Calculations on Sn3Pb5O12 [P1] (+0.5% biaxial strain in the (001) plane) with DD-r2SCANH+SOC yield a computed energy gap of 1.96 eV. Calculations on FeSi-type RuSi (ε_[001] = -3%, uniaxial) with GGA-PBEsol yield a volume per atom of 12.8 Å^3/atom. Calculations on Li2BiSbSe4 [P2/m] with HSE yield a volume per atom of 23.5 Å^3/atom. Calculations on Ba2SSe2 [Cmc21] with r²SCAN yield an average high-frequency dielectric constant of 6.011 and a static refractive index n(0) averaged over directions of 2.452. Calculations on elpasolite Cl6Cs2LiLu with r²SCAN yield a formation energy from the elements of -2.43 eV atom⁻¹. Calculations on CdF6LaRb [P312] with SevenNet-0 (machine-learned potential) yield a volume per atom of 22.6 Å^3/atom. Calculations on F7KY2 [Cmmm] with r2SCAN+D3(BJ)-ATM yield an average high-frequency dielectric constant of 2.064 and a static refractive index n(0) averaged over directions of 1.437. With MS0, we obtain for Au3Cu [Pm-3m] a volume per atom of 15.4 Å^3/atom. Experimentally, Au3Cu (Pm-3m) has a volume of 15.76 Å³/atom (diffraction).